cubic Pt (platinum) in Fm-3m
functional: PBEsol
density ρ: 21.63 g/cm3
average nearest-neighbor distance ⟨dNN⟩: 2.767 Å
lattice parameter along the a axis: 3.913 Å
⟨dNN⟩ (Pt site, 12-fold coordination): 2.767 Å
observed: density 21.45 g/cm³ (pure), a = 3.912 Å (fcc (A1))

cubic Zn4As in Pm-3m
functional: PBEsol
density ρ: 5.011 g/cm3
average nearest-neighbor distance ⟨dNN⟩: 2.606 Å
lattice parameter along the a axis: 4.813 Å
⟨dNN⟩ (As site, 6-fold coordination): 2.407 Å

monoclinic ZrW2TaC4 in C2/m
functional: r²SCAN
density ρ: 12.82 g/cm3
average nearest-neighbor distance ⟨dNN⟩: 2.202 Å
lattice parameter along the a axis: 10.44 Å
lattice parameter b: 3.156 Å
length of lattice vector c: 5.493 Å
∠(a, c) of the conventional cell: 100.1 degrees

trigonal Mo5S6 in P-31c
functional: PBEsol
density ρ: 6.789 g/cm3
average nearest-neighbor distance ⟨dNN⟩: 2.391 Å
lattice parameter along the a axis: 5.529 Å
length of lattice vector c: 12.42 Å
⟨dNN⟩ (Mo site, 6-fold coordination): 2.429 Å

Sn2SBr2 in R-3m
functional: r2SCAN+rVV10
density ρ: 4.806 g/cm3
average nearest-neighbor distance ⟨dNN⟩: 2.947 Å
lattice parameter along the a axis: 4.186 Å
length of lattice vector c: 29.32 Å
⟨dNN⟩ (Sn site, 6-fold coordination): 2.952 Å
observed: Sn2SBr2 (hexagonal): density 4.88 g/cm³

cubic Ru6PtPd in Fm-3m
functional: PBEsol
density ρ: 13.82 g/cm3
average nearest-neighbor distance ⟨dNN⟩: 2.682 Å
lattice parameter along the a axis: 7.585 Å
⟨dNN⟩ (Ru site, 12-fold coordination): 2.682 Å

hexagonal InAs (indium monoarsenide) in P6_3/mmc
functional: r²SCAN
density ρ: 6.754 g/cm3
average nearest-neighbor distance ⟨dNN⟩: 2.858 Å
lattice parameter along the a axis: 3.994 Å
length of lattice vector c: 6.755 Å
⟨dNN⟩ (In site, 6-fold coordination): 2.858 Å
observed: InAs (zincblende, F-43m): density 5.667 g/cm³

rhombohedral MgLa2MoO6 in R-3
functional: r²SCAN
density ρ: 6.544 g/cm3
average nearest-neighbor distance ⟨dNN⟩: 2.100 Å
lattice parameter along the a axis: 5.680 Å
length of lattice vector c: 13.46 Å
⟨dNN⟩ (Mo site, 6-fold coordination): 2.024 Å

triclinic LuSc5Se4P4 in P-1
functional: r²SCAN
density ρ: 4.392 g/cm3
average nearest-neighbor distance ⟨dNN⟩: 2.666 Å
lattice parameter along the a axis: 6.627 Å
lattice parameter b: 7.585 Å
length of lattice vector c: 7.678 Å
⟨dNN⟩ (P site, 5-fold coordination): 2.674 Å

orthorhombic WAlSe4 in Cmmm
functional: r²SCAN
density ρ: 6.490 g/cm3
average nearest-neighbor distance ⟨dNN⟩: 2.481 Å
lattice parameter along the a axis: 8.351 Å
lattice parameter b: 8.923 Å
length of lattice vector c: 3.617 Å
⟨dNN⟩ (Se site, 3-fold coordination): 2.527 Å

orthorhombic Sr3Cd2O5 in Immm
functional: r²SCAN
density ρ: 5.818 g/cm3
average nearest-neighbor distance ⟨dNN⟩: 2.281 Å
lattice parameter along the a axis: 3.414 Å
lattice parameter b: 4.283 Å
length of lattice vector c: 22.16 Å
⟨dNN⟩ (Cd site, 4-fold coordination): 2.177 Å

cubic LaTiO3 in Pm-3m
functional: r²SCAN
density ρ: 6.394 g/cm3
average nearest-neighbor distance ⟨dNN⟩: 2.131 Å
lattice parameter along the a axis: 3.936 Å
⟨dNN⟩ (Ti site, 6-fold coordination): 1.968 Å
observed: a = 3.92 Å (diffraction)